First-principles data

1. CsCuSc2Se4 (Cmcm): r2SCAN+rVV10 bulk modulus B0 55 GPa
2. ScTi5C4N2 (P-3m1), (10-14) surface: the study of adsorption in HSE06 (starting from r2SCAN's structures) HSE06-calculated hydrogen adsorption energy ΔE_H -0.53 eV, HSE06-calculated chlorine adsorption energy ΔE_Cl -1.41 eV, HSE06 adsorption energy difference ΔE_H* − ΔE_Cl* 0.88 eV
3. AgPbRu2O7 (Imma, No. 74): DFT-PBEsol calculated E_gap 0.00 eV
4. SrMg2Cl6 (P-31m): DFT (r2SCAN) magnetization M 0.00 μB/atom
5. RuAsP (P21/c, No. 14), Cd in an interstitial position: the study of a defect (r2SCAN, against HSE06's band edges) ΔHf of the defect at EF = E_VBM + Eg/2 in its most favorable growth limit 5.15 eV, midgap interstitial formation energy E_form relative to the elemental phase 5.15 eV
6. NiTh2O4 (P-3m1, No. 164): DFT (r2SCAN) theoretical density 9.73 g cm⁻³, energy relative to competing phases 86 meV per atom, cohesive energy per atom 7.49 eV atom⁻¹, electronic DOS g(EF) 0.15 per eV per atom
7. Co3IrB4 (Pm, No. 6): DFT (r2SCAN) (remark: the magnetic order is undecided) magnetization M 0.00 μB/atom
8. Z phase (CrTaN): DFT (r2SCAN) modulus of elasticity in shear 181 GPa, tensile modulus 443 GPa
9. LaNiPb3(0 1 0) (Cmmm, No. 65), spin polarisation off: DFT (r2SCAN) E_vac − EF 4.30 eV
10. Cu3Cd2Ga (R-3m): DFT (r2SCAN) bulk modulus B0 113 GPa
11. Rb2MgHfO2F4 (P4/mmm, No. 123): DFT (r2SCAN) magnetization M 0.00 μB/atom
12. SnO2 (Pbcn): r2SCAN+rVV10 cell volume per atom 11.9 Å³/atom [experiment: SnO2 (P42/mnm): volume 11.92 Å³/atom (diffraction)]
13. Hf3Pt3In2Sb (Imm2), neutral In vacancy, In-rich: DFT-PBEsol formation enthalpy 2.99 eV
14. GdBi23Se30S6 (Cm, No. 8): hybrid DFT (HSE06) calculated E_gap 0.77 eV
15. Ca7Cu8NiO16 (Amm2, No. 38): hybrid DFT (HSE06) calculated E_gap 2.38 eV
16. Ag3ReO4Te (P213, No. 198): DFT (r2SCAN) magnetization M 0.00 μB/atom
17. ordered In0.875Al0.125As (C2, No. 5): r2SCAN+rVV10 magnetization M 0.00 μB/atom
18. In2Zr6C3S6 (R-3): DFT (r2SCAN) theoretical density 5.11 g cm⁻³, energy relative to competing phases 65 meV per atom, cohesive energy per atom 5.97 eV atom⁻¹, electronic DOS g(EF) 0.18 per eV per atom
19. Sn(CN2)2 (Pbcn): r2SCAN+rVV10 E_f 0.10 eV atom⁻¹
20. Ca3MgCdO5 (P1): hybrid DFT (HSE06) minimum vertical separation between the two lowest conduction bands near the CBM (HSE06, up to 5 eV) 2.30 eV
21. Ta4SiC3(10-11) (P63/mmc, No. 194): DFT (r2SCAN) surface energy 2.22 J m⁻²
22. ScWN3 (R3c), interstitial H: r2SCAN, against HSE06's band edges formation energy of H_i⁺ at the VBM -1.12 eV
23. HfSb5Se12 (P-1): r2SCAN+rVV10 E_f -0.38 eV atom⁻¹
24. B14As3P11 (C2): HSE06 with spin-orbit coupling calculated E_gap 1.87 eV
25. KNa2BiTe3 (P213): DFT (r2SCAN) theoretical density 4.63 g cm⁻³, energy relative to competing phases 41 meV per atom, cohesive energy per atom 2.59 eV atom⁻¹
26. CdCN2 (R-3m, No. 166): HSEsol magnetization M 0.00 μB/atom
27. Cu24Al7Sb (Imm2, No. 44): DFT (r2SCAN) theoretical density 7.72 g cm⁻³, energy relative to competing phases 21 meV per atom, cohesive energy per atom 3.94 eV atom⁻¹, electronic DOS g(EF) 0.30 per eV per atom
28. CaBe2N2 (I4/mcm, No. 140): DFT (r2SCAN) modulus of elasticity in shear 58 GPa, tensile modulus 151 GPa
29. Ti3GaO (Cmcm, No. 63): DFT (r2SCAN) modulus of elasticity in shear 82 GPa, tensile modulus 211 GPa
30. Mn(SCN)2 (C2/m, No. 12): r2SCAN+rVV10 theoretical density 2.33 g cm⁻³, energy relative to competing phases 268 meV per atom, cohesive energy per atom 5.03 eV atom⁻¹
31. Zn2O(CN2) (P-4m2, No. 115): the study of doping limits (r2SCAN, against HSE06's band edges) p-type doping limit relative to the valence band maximum 0.66 eV, n-type doping limit below the conduction band minimum 0.77 eV
32. Y2Sc2SnSiO (P4/nmm): DFT (r2SCAN) magnetization M 0.00 μB/atom